Ca2CuAuAs2 (space group P-6m2), 197Au Mössbauer spectrum by DFT-r2SCAN => Mössbauer quadrupole splitting of gold 5.32 mm/s, zz component of the Au electric-field-gradient tensor in its principal axis system 50.1 ×10²¹ V/m², Au-site field-gradient asymmetry parameter 0.00
Ti4MnIr (space group P4/mmm) by DFT-r2SCAN => TN 378 K, maximum spin-wave velocity 26 km s⁻¹
Sc2MoO6 (space group P42/mnm), at 300 K by DFT-r2SCAN => wavenumber below which vibrational modes carry 50% of the heat current 89 cm⁻¹, wavenumber below which vibrational modes carry 90% of the heat current 242 cm⁻¹
La2Hf2O5Se2 (space group I4/mmm) by GW (G0W0@r²SCAN) => calculated minimum direct energy gap 3.31 eV, calculated energy gap including spin-orbit interaction 3.16 eV, calculated smallest same-k valence-to-conduction gap with SOC 3.16 eV
Ca5Te4Se (space group Immm) by HSE06 + SOC => thermopower S (undoped, T = 900 K) -302 μV K⁻¹
Cu3VTe3S (space group R3m), Mg-for-Cu substitution (Mg_Cu) by r²SCAN with HSE06 band edges (remark: further charges may be stable) => ZPL for capture of a valence-band hole (initial charge state -1) 0.65 eV, dFC (hole capture, initial charge state -1) 0.06 eV, free-to-bound emission peak (radiative hole capture, initial q = -1) 0.58 eV, PL band width W(300 K) for hole capture by the -1 state 0.13 eV
amorphous Fe80P13Ta7 by DFT-r2SCAN (remark: a learned potential made the glass) => E 121.971 GPa
ZnPdPt2O6 (space group Cmmm) by DFT-r2SCAN => electron polaron effective mass 3.0 mₑ
CoCrS2 (space group P-4m2) by r²SCAN+rVV10 => rms displacement of Co along c at 298 K 0.124 Å, root-mean-square displacement of cobalt perpendicular to the c axis at 298 K 0.078 Å, rms displacement of Cr along c at 298 K 0.125 Å, root-mean-square displacement of chromium perpendicular to the c axis at 298 K 0.074 Å, rms displacement of S along c at 298 K 0.107 Å, root-mean-square displacement of sulfur perpendicular to the c axis at 298 K 0.093 Å
Na2BSO4F3 (space group P-1), T/K = 300 by DFT-r2SCAN => wavenumber below which vibrational modes carry 90% of the heat current 153 cm⁻¹
Sr0.9Hf0.1O1.1 in contact with Ge by DFT-r2SCAN (remark: a learned potential made the glass; this method failed its lab check) => insulator mass density ρ 4.689 g/cc, electronic contribution to the insulator's dielectric constant 3.300
Ca2BiIrO6 (space group R-3) by DFT-r2SCAN => Ir-projected spin moment magnitude from a calculation with spin-orbit coupling 0.46 Bohr magnetons
K5IrO6 (space group C2/m), 193Ir Mössbauer spectrum by DFT-r2SCAN => Mössbauer quadrupole splitting of iridium -3.30 mm/s, zz component of the Ir electric-field-gradient tensor in its principal axis system -21.3 ×10²¹ V/m², Ir-site field-gradient asymmetry parameter 0.17
Sr4V2O4(Se2O5)(SeO3)4 (space group Fdd2), r2SCAN-optimized structure by G0W0@r²SCAN, plus r²SCAN's shift by spin-orbit coupling => calculated energy gap 5.08 eV; vs measured: band gap = 2.66 eV (powder, UV-vis diffuse reflectance)
PbSe (111) (Fm-3m) with a Cu3Ge (100) (Pmmn) overlayer by r²SCAN+rVV10 with HSE06 band edges (remark: this method failed a lab check: a barrier's change between two metals on one substrate) => Schottky barrier Φn 0.21 eV, Schottky barrier Φp -0.06 eV
Y3Ir2AuZn3 (space group P-62m) by DFT-r2SCAN => zz component of the Au electric-field-gradient tensor in its principal axis system 12.5 ×10²¹ V/m², Au-site field-gradient asymmetry parameter 0.00, magnitude of e²qQ/h at the Au site 165 MHz, highest nuclear quadrupole resonance frequency of gold 82.5 MHz
Cu2AlCrO4 (space group P-3m1) by r²SCAN + SOC => m_orb(Cr) for M ∥ [243] -0.021 Bohr magnetons, Cr orbital magnetic moment (spin quantization axis along [0.50 1 −0.07]) -0.021 Bohr magnetons
α-GeTe by LAK, Reuss's bound, as under hydrostatic pressure => bulk modulus K 16 GPa; vs measured: bulk modulus = 36.7 GPa (resonant ultrasound spectroscopy at room temperature)
PbSe (110) (Fm-3m) with an Ir3Ge7 (110) (Im-3m) overlayer by r²SCAN+rVV10 with HSE06 band edges (remark: this method failed a lab check: a barrier's change between two metals on one substrate) => Schottky barrier Φn -0.06 eV
Sc8IrAu2 (space group C2/m) by DFT-r2SCAN => magnitude of e²qQ/h at the Au site 257 MHz, highest nuclear quadrupole resonance frequency of gold 134 MHz
V6FeRh (space group Cmmm) by r²SCAN + SOC => magnetic anisotropy constant K 0.059 MJ/m³, anisotropy energy E_ani 0.0054 meV per magnetic atom
BaBi2O4 (space group C2/m), Ba on the Bi site (Ba_Bi), 4i site, fractional coordinates 0.1, 0, 0.81, growth regime where this defect forms most readily by r²SCAN+rVV10 with HSE06 band edges (remark: further charges may be stable) => formation energy ΔEf with the Fermi level at the center of the bandgap 1.33 eV
Ti3FeRh4 (space group C2/m) by r²SCAN + SOC => m_orb(Fe) for M ∥ [1 0 −3] 0.060 Bohr magnetons, Fe orbital moment for magnetization along the b axis 0.055 Bohr magnetons
NbV4Ru5 (space group P4/mmm) by r²SCAN + SOC => magnetic anisotropy constant K 0.056 MJ/m³, anisotropy energy E_ani 0.024 meV per magnetic atom
Nb2RhAu2 (space group Immm), 197Au Mössbauer spectrum by DFT-r2SCAN => Mössbauer quadrupole splitting of gold -0.85 mm/s, zz component of the Au electric-field-gradient tensor in its principal axis system -7.68 ×10²¹ V/m², Au-site field-gradient asymmetry parameter 0.51
melt-quenched amorphous titanium-molybdenum-silicon (65 at.% Ti, 9 at.% Mo and 26 at.% Si) by DFT-r2SCAN (remark: a learned potential made the glass; the density missed its lab check) => E 129.572 GPa, mean coordination by solid-angle shells 12.000, mean bond length by solid-angle shells 2.83 Å
zircon-type TbPO4, N-for-O substitution (N_O), under the most favorable growth conditions for the defect by r²SCAN with HSE06 band edges => formation energy ΔEf with the Fermi level at the center of the bandgap 1.29 eV
CuAuAl2Te4 (space group I-4) by r²SCAN+rVV10 and r²SCAN => m_pol (holes) 0.53 mₑ
BaV8O21 (space group P-1), Si-for-vanadium substitution (Si_V), atomic position 2i: 0.46, 0.18, 0.08 by r²SCAN with HSE06 band edges (remark: further charges may be stable) => (+2/+1) charge transition level above the VBM 1.28 eV, (+2/+1) charge transition level below the CBM 1.13 eV, (0/−1) charge transition level above the VBM 1.55 eV, (0/−1) charge transition level below the CBM 0.87 eV
10H-SiC (space group P3m1), n-type carriers by HSE06 + SOC => Seebeck coefficient S at T = 300 K and doping concentration 1e+18 cm⁻³ -504 μV K⁻¹, Seebeck coefficient S at T = 300 K and doping concentration 1e+19 cm⁻³ -308 μV K⁻¹, Seebeck coefficient S at T = 300 K and doping concentration 1e+20 cm⁻³ -127 μV K⁻¹, Seebeck coefficient S at T = 300 K and doping concentration 1e+21 cm⁻³ -26 μV K⁻¹
Cs2Hg2GeBr4 (space group I4/mmm) by r²SCAN+rVV10 shifted to the HSE06 gap => long-wavelength limit of the optical refractive index n∞ 3.86
Y2Hf2O5Se2 (space group I4/mmm), F-for-O substitution (F_O), Wyckoff position 8g (0, 0.5, 0.1), chemical potential limit giving the lowest defect formation energy by r²SCAN with HSE06 band edges => ΔEf(q = +1) with the Fermi energy at the VBM -1.05 eV